{"compound": "Cs4 Cu6 Te5", "space_group": "P31m, trigonal", "method": "GGA-PBE", "heat of formation [eV/atom]": -0.43}
{"compound": "CoGe (cobalt monogermanide)", "space_group": "F-43m, cubic", "method": "GGA-PBE", "cell volume per atom [Å³/atom]": 18.2}
{"compound": "Br1 C1 Li1 Sr2", "space_group": "P4/mmm, tetragonal", "method": "PET-OMAD-S (machine-learned potential)", "heat of formation [eV/atom]": -0.39}
{"compound": "Hg4 Se1 Te3", "space_group": "P-43m, cubic", "system": "-3.6% uniaxial strain along [111]", "method": "GGA-PBE", "remark": "doubtful", "longest center-to-vertex distance in the Se coordination polyhedron [Å]": 2.777}
{"compound": "HfRuN2", "space_group": "P-6m2", "method": "r²SCAN", "D(E) averaged from about 0.2 eV below to about 0.2 eV above E_F [states/eV per atom]": 1.066, "⟨v_F⟩ [10⁵ m/s]": 2.097}
{"compound": "As2 Ba1 O8 Pb2", "space_group": "P1, triclinic", "system": "+2% biaxial strain in the (010) plane, other dimensions held", "method": "GGA-PBEsol", "hole conductivity effective mass (directional harmonic mean) [m_0]": 1.694, "strain energy E_s [meV per atom]": 4.569, "average in-plane stress (σ_xx + σ_yy)/2 (tensile > 0) [GPa]": 2.585}
{"compound": "Pt1 Se2 Te2 Zr1", "system": "freestanding sheet, -1.5% biaxial strain in its plane", "method": "r²SCAN", "theoretical bandgap energy [eV]": 0.27}
{"compound": "In1 O2 Se1 Y1", "space_group": "P2/m, monoclinic", "system": "at 10 GPa", "method": "MACE-MPA-0 (machine-learned potential)", "cell volume per atom [Å³/atom]": 17.6}
{"compound": "VNbC2", "space_group": "Fd-3m", "method": "MS2", "D(E) averaged from about 0.4 eV below to about 0.4 eV above E_F [states/eV per atom]": 0.431}
{"compound": "Al4 S1 Se1 Te2", "space_group": "P3, trigonal", "method": "PET-MAD-S 1.6+D3(BJ) (machine-learned potential)", "G_Hill [GPa]": 15.17, "VRH-averaged elastic modulus E [GPa]": 37.46, "maximum phonon frequency at Γ (simulation cell) [cm⁻¹]": 452.7, "configurational energy (P3m1 ordering taken as zero) [meV per atom]": -4.186, "Poisson's ratio ν_H in the Hill approximation": 0.235}
{"compound": "Al3 Ga1 O6", "space_group": "R3, rhombohedral", "method": "PET-OMat-S (machine-learned potential)", "cell volume per atom [Å³/atom]": 9.1}
{"compound": "MnFe2Cu2In", "space_group": "Cmc21", "method": "GGA-PBE", "cell volume per atom [Å³/atom]": 14.0}
{"compound": "Ge1 N4 Si2", "space_group": "Pm, monoclinic", "system": "-2.4% biaxial strain in the (001) plane", "method": "GGA-PBEsol", "strain energy E_s [meV per atom]": 17.02, "average in-plane stress (σ_xx + σ_yy)/2 (tensile > 0) [GPa]": -10.32}
{"compound": "BaN2 (barium pernitride)", "space_group": "I4/mmm, tetragonal", "method": "GGA-PBE", "D(E) averaged from about 0.2 eV below to about 0.2 eV above E_F [states/eV per atom]": 0.593, "⟨v_F⟩ [10⁵ m/s]": 5.127}
{"compound": "Si2N2O (disilicon dinitride oxide)", "space_group": "Cmc21, orthorhombic", "system": "-3.6% biaxial strain in the (010) plane", "method": "GGA-PBEsol", "longest center-to-vertex distance in the O coordination polyhedron [Å]": 1.622, "strain perpendicular to the (010) plane [%]": 1.418}
{"compound": "zinc-blende aluminium phosphide", "space_group": "F-43m, cubic", "method": "MACE-MPA-0+D3(BJ) (machine-learned potential)", "bulk modulus B_0 [GPa]": 102, "experimental value": "bulk modulus = 95 GPa"}
{"compound": "B2 MnPd", "space_group": "Pm-3m, cubic", "method": "r²SCAN", "remark": "not the ground state", "mass density [g/cm³]": 8.882, "mean nearest-neighbour distance [Å]": 2.696, "lattice parameter along the a axis [Å]": 3.113, "average distance from the Mn site to its 8 nearest neighbors [Å]": 2.696, "experimental value": "a = 3.15 Å (diffraction)"}
{"compound": "Ge1 Hf1 O8 Ti2", "space_group": "P422, tetragonal", "method": "PET-OMat-S (machine-learned potential)", "cell volume per atom [Å³/atom]": 10.1}
{"compound": "Ga2 Li1 Pd1", "space_group": "Fm-3m, cubic", "system": "at 5 GPa", "method": "r²SCAN", "D(E) averaged from about 0.2 eV below to about 0.2 eV above E_F [states/eV per atom]": 0.203, "⟨v_F⟩ [10⁵ m/s]": 11.43}
{"compound": "trigonal tellurium", "system": "+2.25% uniaxial strain along [1-100]", "method": "PBE+D3", "strain energy E_s [meV per atom]": 1.458, "uniaxial stress (tension positive) [GPa]": 0.602}
{"compound": "Ga6 In2 S3 Se5", "space_group": "P3m1, trigonal", "system": "+1.6% uniaxial strain along [11-20]", "method": "SevenNet-0+D3(BJ) (machine-learned potential)", "strain energy E_s [meV per atom]": 1.280, "uniaxial stress (tension positive) [GPa]": 1.018}
{"compound": "Cs2 F10 O1 V2", "space_group": "P2/c, monoclinic", "method": "r²SCAN", "magnetization M [μ_B/atom]": 0.00}
{"compound": "chalcopyrite BeSiN2", "space_group": "I-42d", "system": "+2.4% uniaxial strain along [001], other dimensions held", "method": "GGA-PBE", "remark": "without LO-TO splitting", "ω_max(Γ) [cm⁻¹]": 847}
{"compound": "O5 Sb1 Ta1", "space_group": "I4mm, tetragonal", "method": "GGA-PBE", "heat of formation [eV/atom]": -1.88}